| formula | symmetry | case | theory | result | experiment |
|---|---|---|---|---|---|
| CuP₂BiSe₆ | R-3, rhombohedral | - | HSE06+D3 | volume 25.7 Å³/atom | CuP2BiSe6 (P-31c): volume 24.57 Å³/atom (293 K, diffraction) |
| Sn₂YMg | I4/mmm, tetragonal | - | r2SCAN | density of states within about 0.4 eV of the Fermi level 0.449 states/eV per atom | - |
| Na₂Sb₂Se₃S | Pm, monoclinic | - | PBEsol+D3 | electron effective mass 0.19 m_e | - |
| Al₃In₂PAs₄ (010) | Cm, monoclinic | 6.1 Å film | TM | calculated band gap 0.51 eV | - |